compound & space group & case & theory & formation energy [eV atom⁻¹] & experiment \\
\hline
monoclinic Na$_{2}$FeInO$_{4}$ & P2/m & - & r2SCAN & -1.78 & - \\
RbCuCd(CN)4 & I-4m2 & - & r2SCAN & 0.26 & - \\
triclinic SrCa$_{2}$WO$_{6}$ & P$\bar{1}$ & - & r2SCAN & -3.02 & - \\
tetragonal NpTe$_{2}$ & P4/nmm & - & r2SCAN+rVV10 & -1.22 & - \\
tetragonal Ta$_{3}$MoSe$_{2}$ & P4mm & - & r2SCAN+rVV10 & -0.50 & - \\
rhombohedral PtTh$_{2}$Cl$_{2}$ & R$\bar{3}$m & - & r2SCAN+rVV10 & -1.77 & - \\
monoclinic lithium cobalt dioxide & P2$_{1}$/m & NM calculation & r2SCAN & -1.71 & LiCoO2 (R-3m): formation enthalpy -678.1 kJ/mol (powder, 298 K, high-temperature oxide melt drop solution calorimetry) \\
rhombohedral Y$_{2}$PtTe$_{2}$ & R$\bar{3}$m & - & PBE & -1.05 & - \\